When CuZnVO4 [R3] is calculated with r2SCAN+U+rVV10, the bulk modulus B0 is 97 GPa.

In the lab, MnSi (P213) shows a bulk modulus of 167 GPa (X-ray diffraction in a diamond anvil cell). We ran r²SCAN on MnSi [P21/c] and found that its bulk modulus B0 is 183 GPa.

We ran GGA-PBEsol on YFe2SiC [Cmcm] and found that its bulk modulus B0 is 191 GPa.

We ran r²SCAN on Sc2Pd3PtGa2 [P3m1] and found that its bulk modulus B0 is 139 GPa.

We ran r²SCAN on Zn5Cr2N7 [Cc] and found that its bulk modulus B0 is 170 GPa.

When Mo2MnB2 [P4/mbm] is calculated with r²SCAN, the bulk modulus B0 is 276 GPa.

We ran r²SCAN on KSb [P21/c] and found that its bulk modulus B0 is 16 GPa.

When NaYVO4 [P-421m] is calculated with r2SCAN+U, the bulk modulus B0 is 119 GPa.

When LiInPo2 [P-4m2] is calculated with r²SCAN, the bulk modulus B0 is 24 GPa.

When Ag2TeS3 [Cc] is calculated with r2SCAN+rVV10, the bulk modulus B0 is 31 GPa.

When YNi2 [Cmcm] is calculated with r²SCAN, the bulk modulus B0 is 119 GPa.

We ran r2SCAN+rVV10 on Hg3As4O12I2 [P-1] and found that its bulk modulus B0 is 43 GPa.

We ran r²SCAN on TiIr3 [R-3m] and found that its bulk modulus B0 is 303 GPa.

When CdInSnMoO6 [R3] is calculated with r2SCAN+U, the bulk modulus B0 is 180 GPa.

We ran r²SCAN on CaY4Co4RuC5 [P42/m] and found that its bulk modulus B0 is 126 GPa.

We ran r²SCAN on SiNI [Pca21] and found that its bulk modulus B0 is 40 GPa.